[GGA-PBE] Sr2TiSnO6 (#87): computed widest gap near the Fermi level = 2.867 eV, computed gap between filled and empty levels = 2.867 eV
[GGA-PBE] nitratine (NaNO3): computed widest gap near the Fermi level = 3.085 eV, computed gap between filled and empty levels = 3.085 eV
[GGA-PBE] LiAlH4 (#88), neutral V_Li, 60-atom simulation cell: computed widest gap near the Fermi level = 3.694 eV, computed gap between filled and empty levels = 0.000 eV
[r²SCAN] NaReO4 (I41/a), N substituting for O, 6.25% N: computed widest gap near the Fermi level = 2.183 eV, computed gap between filled and empty levels = 0.998 eV
[GGA-PBEsol] diamond cubic Si (Fd-3m), Sb substituting for Si, 1 in 32: computed widest gap near the Fermi level = 0.362 eV, computed gap between filled and empty levels = 0.000 eV [expt.: undoped Si (Fd-3m): band gap 1.1 eV (bulk)]
[HSE] Na2LiSbO4 (#187), In_Li, -1% biaxial strain in the (0001) plane (indexed on the ordered cell), 1 in 4: computed widest gap near the Fermi level = 0.642 eV, computed gap between filled and empty levels = 0.395 eV
[PBEsol+D3(BJ)] In5GaP6 (#6): computed widest gap near the Fermi level = 0.915 eV, computed gap between filled and empty levels = 0.915 eV
[HSE06@PBE] polar orthorhombic ZrO2: computed widest gap near the Fermi level = 5.860 eV, computed gap between filled and empty levels = 5.860 eV [expt.: ZrO2 (P21/c): band gap 5.3 eV]
[HSE] La2LuYO6 (#6), neutral V_La (site 1 of 2), 30-atom simulation cell: computed widest gap near the Fermi level = 3.861 eV, computed gap between filled and empty levels = 0.823 eV, net spin moment of the cell = 3 μB, largest spin moment on one atom = 0.630 μB
[DFT-LDA] In3Ga2AlP6 (#156): computed widest gap near the Fermi level = 0.674 eV, computed gap between filled and empty levels = 0.674 eV
[PBE+D3(BJ)] W2S3Se (P3m1): computed widest gap near the Fermi level = 0.833 eV, computed gap between filled and empty levels = 0.833 eV
[HSE06@PBE] ferroelectric NaNO2, C_N, C doping level: 25%: computed widest gap near the Fermi level = 2.593 eV, computed gap between filled and empty levels = 2.593 eV, net spin moment of the cell = 1 μB, largest spin moment on one atom = 0.181 μB [expt.: undoped NaNO2 (Imm2): optical gap 3.22 eV (77 K, optical absorption onset)]
[r²SCAN] MgV2O6 (Amm2), P substituting for O (1-fold site), 1 in 24: computed widest gap near the Fermi level = 0.762 eV, computed gap between filled and empty levels = 0.402 eV
[HSE06@PBE] Ga2Al2GeO8 (#8): computed widest gap near the Fermi level = 4.911 eV, computed gap between filled and empty levels = 4.911 eV
[GGA-PBE] NaLiTaNbO6 (#146), Pb_Li, substituted fraction x = 1/4: computed widest gap near the Fermi level = 2.382 eV, computed gap between filled and empty levels = 0.000 eV
[HSE06@PBE] ordered Sn0.75Ge0.25O2 (#65): computed widest gap near the Fermi level = 2.768 eV, computed gap between filled and empty levels = 2.768 eV
[HSE] MgSnN2 (R3m), neutral Sn vacancy, 64-atom cell: computed widest gap near the Fermi level = 0.357 eV, computed gap between filled and empty levels = 0.347 eV, net spin moment of the cell = 2 μB, largest spin moment on one atom = 1.059 μB [expt.: undoped MgSnN2 (alloy, Fm-3m): band gap 2.3 eV]
[HSE] SnGe2N4 (P21/m): computed widest gap near the Fermi level = 2.602 eV, computed gap between filled and empty levels = 2.602 eV
[r²SCAN] B4 MgO, neutral V_O, 36-atom simulation cell: computed widest gap near the Fermi level = 2.493 eV, computed gap between filled and empty levels = 2.493 eV [expt.: undoped MgO (Fm-3m): band gap 7.7 eV (direct, optical)]
[GGA-PBEsol] Al3PAs2 (#119), neutral V_Al (next to 4 As), 30-atom simulation cell: computed widest gap near the Fermi level = 1.013 eV, computed gap between filled and empty levels = 0.000 eV
[GGA-PBEsol] ordered In0.5Ga0.5Se, Zn_In in a sheet, substituted fraction x = 1/8 (remark: doubtful: the moment doesn't fit the electron count, so bands are partly filled on this k-mesh): computed widest gap near the Fermi level = 1.452 eV, computed gap between filled and empty levels = 0.000 eV
[RPBE] cristobalite-type BAsO4 (I-4): computed widest gap near the Fermi level = 4.457 eV, computed gap between filled and empty levels = 4.457 eV
[GGA-PBE] SnS2 (#141), Al_Sn, substituted fraction x = 1/8: computed widest gap near the Fermi level = 1.014 eV, computed gap between filled and empty levels = 0.000 eV [expt.: SnS2 (P-3m1): band gap 2.28 eV (single crystal, p-type, halogen-free vapor transport, 5% excess sulfur)]
[HSE06@PBE] GeSi3O8 (C2): computed widest gap near the Fermi level = 6.737 eV, computed gap between filled and empty levels = 6.737 eV
[HSE06@PBE] H2Al2SO3, neutral V_O (site 3 of 3) in a sheet, 32-atom simulation cell: computed widest gap near the Fermi level = 2.882 eV, computed gap between filled and empty levels = 2.882 eV
[B3LYP] Fe2TeSO8F2 (#5), Mg_Fe, substituted fraction x = 1/4: computed widest gap near the Fermi level = 1.840 eV, computed gap between filled and empty levels = 1.840 eV, net spin moment of the cell = 0.000 μB, largest spin moment on one atom = 3.985 μB
[HSE06+D3(BJ)] Al3P2As (#1), neutral Al_i, 24-atom simulation cell: computed widest gap near the Fermi level = 0.982 eV, computed gap between filled and empty levels = 0.000 eV
[MS2] GaAl5P6 (#8): computed widest gap near the Fermi level = 1.971 eV, computed gap between filled and empty levels = 1.971 eV
[rVV10] SnPS3 (#7), neutral P_S (site 1 of 6), 40-atom simulation cell (remark: doubtful: the moment doesn't fit the electron count, so bands are partly filled on this k-mesh): computed widest gap near the Fermi level = 1.517 eV, computed gap between filled and empty levels = 0.000 eV
[MS2] In2AlP2As (#156): computed widest gap near the Fermi level = 0.865 eV, computed gap between filled and empty levels = 0.865 eV
[PBE0] Cd2SeSO8 (#6), Ag_Cd (site 2 of 2), substituted fraction x = 1/4 (remark: doubtful: a missing or small moment may come from starting with too little spin, or none): computed widest gap near the Fermi level = 2.860 eV, computed gap between filled and empty levels = 0.000 eV, net spin moment of the cell = 0.000 μB, largest spin moment on one atom = 0.000 μB
[r²SCAN] ordered Hf0.75Zr0.25O2 (#111), neutral V_O (next to 1 Hf and 1 Zr), 48-atom simulation cell: computed widest gap near the Fermi level = 2.822 eV, computed gap between filled and empty levels = 1.559 eV